Relaxed structures from a DFT study of Rh on Hf's site in HfO2 (P42/nmc)

They can include metastable forms and reference structures, such as a clean host or a free molecule. Learned potentials proposed many of the starting structures, and made any amorphous part.

A periodic cell (Hf19O40Rh, charge +2, net moment 1 μB), relaxed in DD-RSH-CAM with forces of up to 0.43 eV/Å left:
60
Lattice="3.5764 7.1528 -5.2019 3.5764 7.1528 5.2019 7.1528 -3.5764 -5.2019" pbc="T T T"
O 9.929 2.911 -8.054
O 7.913 4.419 -7.612
Hf 9.554 4.508 -6.476
O 6.149 6.196 -5.564
O 6.319 2.785 -5.502
O 13.449 9.808 -5.475
O 9.831 2.687 -5.421
O 9.788 6.318 -5.435
O 4.382 4.379 -5.059
O 7.989 0.969 -4.983
O 8.091 4.534 -4.965
O 11.768 8.005 -4.942
O 7.928 8.065 -4.944
Hf 4.453 6.153 -4.065
Hf 7.976 -0.799 -4.017
Hf 4.488 2.615 -3.976
Hf 7.975 2.739 -3.95
Hf 8.095 6.311 -3.887
Hf 8.016 9.826 -3.934
Hf 11.644 9.86 -3.893
Hf 11.66 6.347 -3.784
O 6.181 6.54 -2.957
O 6.312 -1.167 -2.866
O 9.866 6.384 -2.858
O 6.137 9.61 -2.857
O 9.8 9.798 -2.914
O 2.744 2.673 -2.842
O 6.245 2.694 -2.837
O 9.719 2.72 -2.828
O 7.875 11.55 -2.465
O 8 0.789 -2.374
O 4.527 4.581 -2.432
O 8.002 4.608 -2.405
O 11.732 8.123 -2.378
O 4.437 0.731 -2.314
O 8.092 8.074 -2.299
Rh 6.345 8.014 -1.612
Hf 9.684 11.616 -1.44
Hf 6.223 0.893 -1.335
Hf 9.777 4.428 -1.32
Hf 2.788 4.545 -1.346
Hf 6.275 4.495 -1.277
Hf 2.65 0.93 -1.231
Hf 9.893 8.066 -1.247
Hf 6.169 11.465 -1.247
O 4.521 8.027 -1.022
O 6.564 6.434 -0.441
O 6.277 2.64 -0.27
O 2.697 2.795 -0.256
O 9.984 6.19 -0.324
O 6.429 9.6 -0.315
O 8.04 4.448 0.197
O 4.582 4.52 0.186
O 1.003 0.897 0.378
O 8.517 8.012 0.412
O 4.436 8.054 0.371
Hf 8.005 6.255 1.258
Hf 4.315 6.179 1.376
O 6.167 6.141 2.199
O 4.445 8.044 2.862

A periodic cell (Hf19O40Rh, charge +1, net moment 2 μB), relaxed in DD-RSH-CAM with forces of up to 0.22 eV/Å left:
60
Lattice="3.5764 7.1528 -5.2019 3.5764 7.1528 5.2019 7.1528 -3.5764 -5.2019" pbc="T T T"
O 9.852 2.807 -8.042
O 9.981 6.133 -7.947
O 8.043 4.53 -7.498
Hf 9.95 4.459 -6.509
Hf 6.298 4.445 -6.439
O 6.278 6.29 -5.548
O 13.317 9.867 -5.453
O 6.125 2.66 -5.445
O 9.969 2.704 -5.446
O 9.855 6.175 -5.334
O 4.392 4.514 -4.999
O 8.074 0.955 -4.93
O 8.019 4.407 -4.931
O 11.663 7.981 -4.882
O 8.115 8.031 -4.841
Hf 8.129 -0.837 -3.912
Hf 4.453 2.748 -3.934
Hf 7.969 6.199 -3.914
Hf 4.459 6.253 -3.912
Hf 8.062 9.841 -3.913
Hf 11.624 9.837 -3.939
Hf 8.049 2.682 -3.804
Hf 4.607 -0.908 -3.748
Hf 11.49 6.274 -3.749
O 2.659 2.5 -2.996
O 6.215 5.856 -3.041
O 6.306 10.24 -3.039
O 9.879 2.58 -2.883
O 6.219 2.787 -2.883
O 9.82 9.712 -2.838
O 9.692 6.387 -2.746
O 4.329 4.365 -2.381
O 8.193 11.731 -2.381
O 4.593 0.821 -2.272
O 7.987 0.985 -2.295
O 8.111 4.382 -2.299
O 11.63 7.988 -2.295
O 7.757 8.043 -2.184
O 4.763 8.053 -2.188
Hf 2.685 0.893 -1.441
Hf 6.202 4.39 -1.431
Hf 6.321 11.705 -1.433
Hf 9.725 8.059 -1.307
Hf 2.647 4.493 -1.237
Hf 9.79 4.543 -1.15
Hf 6.308 0.822 -1.149
Rh 6.259 8.048 -0.922
O 6.096 6.268 -0.494
O 6.416 9.827 -0.492
O 2.665 2.649 -0.345
O 6.352 2.652 -0.251
O 9.815 6.342 -0.131
O 4.548 4.427 0.202
O 8.003 4.539 0.317
O 7.898 7.996 0.323
O 4.616 8.098 0.321
O 0.826 0.909 0.361
Hf 4.491 6.192 1.265
O 6.283 6.447 2.203
O 4.352 8.125 2.931

A periodic cell (Hf19O40Rh, net moment 1 μB), relaxed in DD-RSH-CAM with forces of up to 0.23 eV/Å left:
60
Lattice="3.5764 7.1528 -5.2019 3.5764 7.1528 5.2019 7.1528 -3.5764 -5.2019" pbc="T T T"
O 9.839 2.801 -8.047
O 8.046 4.539 -7.479
Hf 9.977 4.471 -6.537
Hf 6.305 4.456 -6.415
O 6.138 2.643 -5.463
O 9.956 2.72 -5.463
O 6.309 6.31 -5.528
O 13.336 9.833 -5.455
O 9.848 6.185 -5.378
O 4.47 4.539 -4.982
O 8.106 0.95 -4.894
O 7.987 4.414 -4.896
O 8.127 8.046 -4.867
O 11.595 8.004 -4.859
Hf 4.433 2.746 -3.964
Hf 8.118 -0.862 -3.912
Hf 7.979 6.223 -3.911
Hf 4.458 6.269 -3.881
Hf 8.06 9.825 -3.881
Hf 11.626 9.836 -3.928
Hf 8.047 2.682 -3.786
Hf 11.521 6.27 -3.783
O 2.664 2.521 -2.964
O 6.227 5.9 -3.013
O 6.293 10.196 -3.012
O 9.887 2.599 -2.89
O 6.209 2.769 -2.89
O 6.377 -0.992 -2.788
O 9.72 6.359 -2.789
O 9.834 9.719 -2.844
O 4.326 4.39 -2.375
O 8.195 11.706 -2.377
O 4.574 0.828 -2.29
O 8.003 0.989 -2.267
O 8.096 4.38 -2.271
O 11.625 7.979 -2.276
O 4.728 8.048 -2.245
O 7.793 8.048 -2.242
Hf 2.683 0.894 -1.446
Hf 6.184 4.424 -1.419
Hf 6.339 11.671 -1.418
Hf 9.699 8.045 -1.333
Hf 6.295 0.857 -1.171
Hf 2.638 4.482 -1.215
Hf 9.803 4.508 -1.171
Rh 6.261 8.048 -0.946
O 6.096 6.209 -0.4
O 6.418 9.886 -0.397
O 2.635 2.63 -0.324
O 6.333 2.685 -0.251
O 9.823 6.331 -0.176
O 4.47 4.403 0.221
O 0.815 0.894 0.334
O 8.07 4.514 0.34
O 7.897 7.995 0.283
O 4.618 8.1 0.28
Hf 4.511 6.197 1.237
Hf 8.155 6.25 1.417
O 6.28 6.424 2.236
O 4.37 8.115 2.912

A periodic cell (Hf19O40Rh, charge -1), relaxed in DD-RSH-CAM with forces of up to 0.19 eV/Å left:
60
Lattice="3.5764 7.1528 -5.2019 3.5764 7.1528 5.2019 7.1528 -3.5764 -5.2019" pbc="T T T"
O 9.821 2.763 -8.032
O 8.15 4.638 -7.462
Hf 10.093 4.48 -6.549
Hf 6.42 4.416 -6.408
O 6.493 6.329 -5.648
O 6.206 2.597 -5.493
O 10.02 2.727 -5.502
O 9.858 6.162 -5.374
O 13.368 9.773 -5.449
O 4.629 4.596 -5.07
O 8.001 4.384 -4.868
O 8.252 8.086 -4.898
O 8.253 0.939 -4.826
O 11.531 7.976 -4.786
Hf 4.457 2.763 -4.089
Hf 8.213 -0.948 -3.983
Hf 8.003 6.262 -3.998
Hf 11.676 9.848 -4.001
Hf 4.446 6.244 -3.852
Hf 8.167 9.814 -3.864
Hf 4.716 -0.866 -3.75
Hf 8.11 2.667 -3.736
Hf 11.505 6.225 -3.739
O 6.268 5.849 -3.12
O 6.364 10.229 -3.092
O 6.21 2.715 -2.939
O 10.013 2.655 -2.929
O 6.525 -0.904 -2.761
O 9.683 6.257 -2.767
O 9.952 9.733 -2.828
O 4.297 4.378 -2.481
O 8.347 11.71 -2.485
O 4.657 0.783 -2.295
O 4.748 8.018 -2.331
O 7.871 8.067 -2.333
O 8.121 1.119 -2.176
O 8.102 4.258 -2.213
O 11.625 7.834 -2.211
Hf 2.746 0.879 -1.557
Hf 6.153 4.387 -1.517
Hf 6.499 11.695 -1.51
Hf 9.675 8.005 -1.356
Hf 6.386 0.861 -1.169
Hf 2.64 4.469 -1.197
Hf 9.832 4.484 -1.184
Rh 6.309 8.043 -0.95
O 5.996 6.12 -0.564
O 6.613 9.969 -0.533
O 2.614 2.566 -0.403
O 6.411 2.734 -0.252
O 9.937 6.332 -0.165
O 4.436 4.323 0.137
O 7.981 7.964 0.241
O 0.825 0.815 0.301
O 4.645 8.115 0.25
O 8.222 4.547 0.372
Hf 4.604 6.155 1.098
O 6.347 6.506 2.078
O 6.294 9.603 2.11
O 4.411 8.169 2.923

A periodic cell (Hf19O40Rh, charge -2, net moment 3 μB), relaxed in DD-RSH-CAM with forces of up to 0.22 eV/Å left:
60
Lattice="3.5764 7.1528 -5.2019 3.5764 7.1528 5.2019 7.1528 -3.5764 -5.2019" pbc="T T T"
O 9.829 2.603 -8.079
O 8.134 4.542 -7.522
Hf 9.953 4.488 -6.545
Hf 6.388 4.431 -6.43
O 9.73 6.261 -5.585
O 6.398 2.604 -5.513
O 9.844 2.731 -5.51
O 6.426 6.288 -5.524
O 13.468 9.706 -5.466
O 8.134 8.143 -5.034
O 4.69 4.443 -4.929
O 8.014 4.452 -4.863
O 8.245 0.877 -4.828
O 11.417 8.033 -4.842
Hf 8.111 -1.014 -4.016
Hf 4.493 2.632 -3.953
Hf 8.097 6.346 -4.026
Hf 11.675 9.844 -3.955
Hf 4.491 6.212 -3.868
Hf 11.706 6.253 -3.861
Hf 8.117 9.858 -3.88
Hf 8.115 2.667 -3.846
O 6.338 6.076 -2.953
O 6.374 -0.797 -2.947
O 6.248 2.675 -2.9
O 9.98 2.68 -2.892
O 9.834 6.151 -2.942
O 9.942 9.854 -2.877
O 6.286 9.987 -2.923
O 2.764 2.637 -2.85
O 4.456 8.002 -2.517
O 8.148 8.056 -2.524
O 4.524 0.872 -2.4
O 4.462 4.494 -2.32
O 11.649 7.916 -2.279
O 8.187 11.573 -2.321
O 8.117 1.094 -2.209
O 8.108 4.275 -2.243
Hf 2.749 0.876 -1.372
Hf 6.278 4.521 -1.4
Hf 9.808 8.01 -1.369
Hf 6.381 11.564 -1.393
Hf 6.308 0.957 -1.301
Hf 9.911 4.396 -1.312
Rh 6.306 8.053 -1.307
Hf 2.678 4.472 -1.218
O 10.047 6.243 -0.373
O 2.671 2.614 -0.29
O 6.315 2.803 -0.272
O 6.333 6.126 -0.172
O 6.287 9.971 -0.145
O 0.937 0.772 0.168
O 8.218 8.011 0.224
O 4.406 8.083 0.234
O 4.368 4.479 0.283
O 8.338 4.481 0.322
Hf 4.571 6.299 1.229
Hf 8.094 6.263 1.317
O 6.307 6.307 2.324
O 4.546 8.073 2.811

A periodic cell (Hf19O40Rh, charge -3), relaxed in DD-RSH-CAM with forces of up to 0.12 eV/Å left:
60
Lattice="3.5764 7.1528 -5.2019 3.5764 7.1528 5.2019 7.1528 -3.5764 -5.2019" pbc="T T T"
O 9.793 2.223 -8.275
O 8.164 4.441 -7.532
Hf 6.31 4.497 -6.429
Hf 9.816 4.633 -6.381
O 9.592 2.743 -5.657
O 6.516 2.665 -5.59
O 13.665 9.736 -5.578
O 6.316 6.33 -5.425
O 9.727 6.439 -5.407
O 11.558 8.127 -5.01
O 7.947 8.167 -4.973
O 8.053 0.849 -4.919
O 8.057 4.582 -4.88
O 4.849 4.405 -4.807
Hf 8.05 2.718 -3.958
Hf 8.01 -0.916 -3.932
Hf 4.482 6.227 -3.922
Hf 8.004 6.433 -3.888
Hf 11.536 6.364 -3.932
Hf 11.588 9.836 -3.856
Hf 8.052 9.874 -3.881
Hf 4.364 2.665 -3.814
O 9.877 2.682 -3.008
O 6.241 2.632 -2.939
O 6.275 6.033 -2.887
O 9.814 5.973 -2.907
O 6.22 9.884 -2.873
O 9.829 10.101 -2.926
O 6.257 -0.771 -2.828
O 2.535 2.639 -2.831
O 4.172 7.761 -2.459
O 8.284 8.063 -2.533
O 8.042 1.039 -2.383
O 11.434 7.975 -2.38
O 4.427 1.024 -2.291
O 8.065 11.7 -2.26
O 8.034 4.224 -2.226
O 4.418 4.287 -2.224
Hf 6.264 1.023 -1.384
Hf 9.856 4.387 -1.358
Hf 6.228 4.539 -1.371
Hf 6.211 11.616 -1.39
Hf 2.67 0.944 -1.251
Hf 2.573 4.502 -1.306
Rh 5.384 8.851 -1.285
Hf 9.737 8.019 -1.194
O 2.578 2.701 -0.264
O 6.196 2.771 -0.264
O 9.905 6.194 -0.291
O 6.445 10.064 -0.107
O 6.322 5.999 -0.008
O 0.949 0.884 0.271
O 8.343 4.379 0.321
O 4.215 4.524 0.346
O 4.363 8.064 0.322
O 8.287 8.033 0.386
Hf 8.063 6.193 1.254
Hf 4.638 6.244 1.387
O 6.391 6.221 2.455
O 4.524 7.86 2.897

A periodic cell (Hf19O40Rh, charge -2, net moment 1 μB), relaxed in DD-RSH-CAM with forces of up to 0.13 eV/Å left:
60
Lattice="3.5764 7.1528 -5.2019 3.5764 7.1528 5.2019 7.1528 -3.5764 -5.2019" pbc="T T T"
O 9.749 2.63 -7.992
O 8.182 4.668 -7.449
Hf 10.038 4.509 -6.517
Hf 6.442 4.409 -6.389
O 6.591 6.316 -5.696
O 6.315 2.604 -5.465
O 9.929 2.744 -5.469
O 9.791 6.242 -5.409
O 13.398 9.742 -5.411
O 4.699 4.581 -5.037
O 8.171 8.177 -4.965
O 8.231 0.908 -4.795
O 8.02 4.425 -4.822
O 11.497 7.984 -4.781
Hf 4.473 2.724 -4.063
Hf 8.212 -1.049 -4.036
Hf 7.996 6.362 -4.023
Hf 11.67 9.852 -4.01
Hf 8.104 2.667 -3.753
Hf 4.391 6.234 -3.815
Hf 8.205 9.835 -3.812
Hf 4.744 -0.852 -3.744
Hf 11.479 6.22 -3.749
O 6.266 5.886 -3.122
O 6.345 10.187 -3.092
O 6.215 2.69 -2.9
O 10.003 2.664 -2.9
O 6.535 -0.778 -2.774
O 9.678 6.156 -2.779
O 10.007 9.815 -2.79
O 4.301 4.354 -2.456
O 4.506 7.976 -2.51
O 8.341 11.719 -2.458
O 8.045 8.087 -2.431
O 4.62 0.832 -2.314
O 8.075 4.201 -2.163
O 11.603 7.777 -2.2
O 8.142 1.185 -2.125
Hf 2.725 0.879 -1.536
Hf 6.145 4.412 -1.51
Hf 6.497 11.672 -1.503
Hf 9.731 7.987 -1.315
Hf 6.363 0.919 -1.224
Hf 9.849 4.429 -1.245
Hf 2.618 4.502 -1.182
Rh 6.309 8.049 -0.862
O 2.531 2.588 -0.459
O 5.938 6.116 -0.544
O 6.68 9.974 -0.513
O 6.384 2.779 -0.216
O 10.026 6.239 -0.208
O 0.948 0.716 0.177
O 4.361 4.344 0.179
O 4.472 8.13 0.241
O 8.228 7.961 0.282
O 8.27 4.549 0.386
Hf 4.591 6.203 1.122
O 6.366 6.501 2.047
O 6.275 9.581 2.064
O 4.428 8.101 2.852
